[r2SCAN] Sc2NiGa8 [P4/mmm]: fraction of the positive contribution to thermal expansion canceled by modes with negative Grüneisen parameters at room temperature (r2SCAN) = 0.00 %, αV/3 at room temperature (r2SCAN, full QHA) = 18.5 10⁻⁶/K, Young's modulus times the square of the r2SCAN mean linear thermal expansion coefficient at room temperature = 33.5 J/(m³ K²)
[r2SCAN] cubic Y6Ga2N [Fm-3m, cubic]: superconducting gap variation across the Fermi surface (r2SCAN, SOC-corrected where applicable) = 73 %, clean-limit λL (r2SCAN, SOC-corrected where applicable) = 96 nm, clean-limit coherence length (r2SCAN, with any SOC correction) = 320 nm, product λ⟨ω²⟩ of EPC constant and mean square phonon frequency in r2SCAN, with any SOC correction = 232 meV², logarithmically averaged phonon energy ħω_log = 13.9 meV
[r2SCAN+U] cubic CaVO2 [Fd-3m, cubic]: E_f = -2.71 eV atom⁻¹
[r2SCAN] triclinic Ag10Si4O13 [P-1, triclinic]: calculated bandgap = 0.67 eV
[r2SCAN] Ho2O3 [Ia-3] (remark: 4f moments left out): magnetic moment = 0.00 μB per atom
[r2SCAN+rVV10] orthorhombic As2S3(301) [Pnma, orthorhombic]: specific surface energy = 0.24 J/m2
[phonons alone in r2SCAN, at 300 K] monoclinic Ni2CuB [C2/m, monoclinic]: electronic mean free path ℓ at room temperature from r²SCAN, with any spin–orbit coupling correction included = 12.0 nm, phonon-limited electrical resistivity at room temperature = 9.18 μΩ·cm
[r2SCAN] monoclinic Sn5Te6 [C2/m, monoclinic], temperature: 300 (remark: without scattering by electrons; metallic, and in good metals electrons carry most of the heat; the lattice part leaves out scattering by electrons, so may be too high): largest eigenvalue of κ_lat (r2SCAN, phonon BTE, T = 300 K) = 1.40 W/mK, isotopically pure average lattice thermal conductivity at room temperature (r2SCAN, BTE) = 1.13 W/mK, phononic thermal conductivity κph parallel to the crystallographic a axis at room temperature from the BTE at the r2SCAN level = 1.19 W/mK, lattice thermal cond. κ_latt ∥ b (T = 300 K, r2SCAN, Boltzmann eq.) = 1.05 W/mK, c-axis lattice thermal conductivity at room temperature from the Boltzmann transport equation with r2SCAN = 1.28 W/mK
[r2SCAN] orthorhombic Dy3GaO6(110) [Cmc21, orthorhombic] (remark: 4f levels left out): ionization energy = 5.62 eV
[r2SCAN+U] monoclinic Ni4TiGeO8 [Cm, monoclinic]: E_f = -1.77 eV atom⁻¹
[G0W0 with spin-orbit coupling] tetragonal BaTe3 [P-421m, tetragonal]: calculated bandgap = 1.62 eV
[B3LYP] trigonal Y2ScN3 [P-3m1, trigonal] (remark: without LO-TO splitting): highest optical phonon frequency at Γ = 609 cm⁻¹
[r2SCAN] tetragonal MgSb(101) [P4/nmm, tetragonal]: specific surface energy = 0.17 J/m2
[PBE0] hexagonal NdScO3 [P63cm, hexagonal] (remark: 4f levels left out): Eg^PBE0 = 5.67 eV [measured: NdScO3 (Pnma): band gap 5.52 eV (film, ellipsometry)]
[r2SCAN+rVV10, at 300 K with vibrations] monoclinic CaGeTe2 [Pm, monoclinic]: equilibrium volume at room temperature (r2SCAN + phonons) = 30.87 Å³/atom
[HSE06] inverse spinel MgIn2S4 [Imma, orthorhombic]: calculated bandgap = 2.04 eV
[r2SCAN] rhombohedral Sc2Cu5Ga3 [R-3m, rhombohedral]: E_f = -0.35 eV atom⁻¹
[r2SCAN] tetragonal LaRh2GeP [P4/nmm, tetragonal]: E_f = -1.08 eV atom⁻¹
[r2SCANh] monoclinic Tl2MoO4 [C2, monoclinic]: ε_inf = 4.09, min ω_opt(Γ) = 20 cm⁻¹, highest zone-centre vibrational frequency including the LO shift = 924 cm⁻¹
[r2SCAN] Sc2InSe [P63/mmc]: bulk modulus K = 74 GPa
[r2SCAN] rhombohedral ZnInPSe [R3m, rhombohedral]: elastic shear modulus = 31 GPa, modulus of elasticity = 80 GPa
[r2SCAN, with independent particles] Hf2Ag2Au [Cmcm]: film extinction coefficient at 365 nm = 2.29, refractive index n of the film at 365 nm = 2.20
[HSE06+D3] orthorhombic ordered In0.5Ga0.5PS4 [P222, orthorhombic] (remark: with a line 87% as strong at 420 cm⁻¹): wavenumber of the most intense Raman band in the 150–450 cm⁻¹ region at the HSE06 level = 156 cm⁻¹
[Boltzmann equation in r2SCAN+rVV10] tetragonal Cu2CdSiS4 [I-42m, tetragonal], temperature: 300: r2SCAN BTE lattice thermal conductivity at room temperature, averaged over x, y and z = 4.56 W/mK, smallest principal value of the lattice thermal conductivity tensor at room temperature from the Boltzmann transport equation with r²SCAN = 3.81 W/mK, κL,max/κL,min at room temperature (r2SCAN, BTE) = 1.29, mean fractional phonon linewidth ⟨Γ/ω⟩ at room temperature from vdW-corrected r²SCAN = 3.1 %